r2SCAN meta-GGA gives triclinic Ca₆Al₃Si₈N₁₈ (space group P1) a shear modulus of 92.0 GPa, a Young's modulus of 232 GPa, a Poisson ratio of 0.26, a density of 3.20 g/cm³, a hydrostatic bulk modulus of 164 GPa and a universal anisotropy index of 0.41. r2SCAN meta-GGA predicts that monoclinic Ca₃NiAg (space group P2₁/m) has a shear modulus of 13.6 GPa, a Young's modulus of 36.0 GPa, a Poisson ratio of 0.32, a density of 3.54 g/cm³, a hydrostatic bulk modulus of 33.0 GPa and a universal anisotropy index of 2.1. r2SCAN+rVV10 gives HgCd4Se5 (space group R3m) a shear modulus of 14.1 GPa, a Young's modulus of 38.8 GPa, a Poisson ratio of 0.38, a density of 6.08 g/cm³, a hydrostatic bulk modulus of 53.9 GPa and a universal anisotropy index of 1.4. r2SCAN meta-GGA predicts that triclinic Ag₆BiF₁₂ (space group P1̄) has a shear modulus of 10.5 GPa, a Young's modulus of 29.5 GPa, a Poisson ratio of 0.41, a density of 6.17 g/cm³, a hydrostatic bulk modulus of 50.5 GPa and a universal anisotropy index of 0.53. r2SCAN+rVV10 gives triclinic C₁₆H₈Cl₂Cu₂N₄O₂ (space group P1̄) a shear modulus of 8.0 GPa, a Young's modulus of 21.4 GPa, a Poisson ratio of 0.34, a density of 2.32 g/cm³, a hydrostatic bulk modulus of 20.2 GPa and a universal anisotropy index of 5.0. r2SCAN meta-GGA predicts that cubic CuNi₂S₄ (space group Fd3̄m) has a shear modulus of 41.7 GPa, a Young's modulus of 111 GPa, a Poisson ratio of 0.33, a density of 4.72 g/cm³, a hydrostatic bulk modulus of 110 GPa and a universal anisotropy index of 0.46. Measurements on it find a density of 4.76 g/cm³ (fletcherite). r2SCAN meta-GGA gives ZrCoAu (space group Cmcm) a shear modulus of 57.8 GPa, a Young's modulus of 154 GPa, a Poisson ratio of 0.33, a density of 11.4 g/cm³, a hydrostatic bulk modulus of 150 GPa and a universal anisotropy index of 0.48. r2SCAN meta-GGA predicts that tetragonal ZrTi₃Co₄ (space group P4/mmm) has a shear modulus of 77.7 GPa, a Young's modulus of 199 GPa, a Poisson ratio of 0.28, a density of 6.90 g/cm³, a hydrostatic bulk modulus of 150 GPa and a universal anisotropy index of 0.01. r2SCAN meta-GGA predicts that cubic MoCr₃N (space group Pm3̄m) has a shear modulus of 121 GPa, a Young's modulus of 296 GPa, a Poisson ratio of 0.22, a density of 7.61 g/cm³, a hydrostatic bulk modulus of 177 GPa and a universal anisotropy index of 0.01. r2SCAN+rVV10 predicts that monoclinic Rb₃TlCl₆ (space group P2₁/c) has a shear modulus of 8.7 GPa, a Young's modulus of 22.7 GPa, a Poisson ratio of 0.30, a density of 3.65 g/cm³, a hydrostatic bulk modulus of 19.0 GPa and a universal anisotropy index of 0.12. r2SCAN+rVV10 gives monoclinic Ba₂MgIn₂Bi₄ (space group C2/m) a shear modulus of 14.8 GPa, a Young's modulus of 38.7 GPa, a Poisson ratio of 0.31, a density of 7.55 g/cm³, a hydrostatic bulk modulus of 32.6 GPa and a universal anisotropy index of 1.1. r2SCAN meta-GGA gives orthorhombic LaYPdAu (space group Amm2) a shear modulus of 23.9 GPa, a Young's modulus of 65.0 GPa, a Poisson ratio of 0.36, a density of 8.84 g/cm³, a hydrostatic bulk modulus of 78.1 GPa and a universal anisotropy index of 0.26. r2SCAN meta-GGA predicts that orthorhombic CaMg₆Cu₆ (space group Immm) has a shear modulus of 31.5 GPa, a Young's modulus of 82.2 GPa, a Poisson ratio of 0.30, a density of 4.34 g/cm³, a hydrostatic bulk modulus of 69.3 GPa and a universal anisotropy index of 1.2. r2SCAN meta-GGA gives YB4 (space group P4/mbm) a shear modulus of 149 GPa, a Young's modulus of 351 GPa, a Poisson ratio of 0.18, a density of 4.33 g/cm³, a hydrostatic bulk modulus of 183 GPa and a universal anisotropy index of 0.43. Experiment gives YB4 (P4/mbm) a Young's modulus of 350 GPa, a density of 4.29 g/cm³ (UB4 type, single crystal, grown in Al flux) and a bulk modulus of 185 GPa (powder, high-pressure X-ray diffraction). r2SCAN+rVV10 predicts that orthorhombic TaPtS₅ (space group Cmcm) has a shear modulus of 22.1 GPa, a Young's modulus of 57.5 GPa, a Poisson ratio of 0.30, a density of 6.44 g/cm³, a hydrostatic bulk modulus of 33.8 GPa and a universal anisotropy index of 9.7. r2SCAN meta-GGA predicts that hexagonal Hf₃Zr₃NiSn₂ (space group P6̄2m) has a shear modulus of 64.7 GPa, a Young's modulus of 165 GPa, a Poisson ratio of 0.28, a density of 9.66 g/cm³, a hydrostatic bulk modulus of 122 GPa and a universal anisotropy index of 0.88.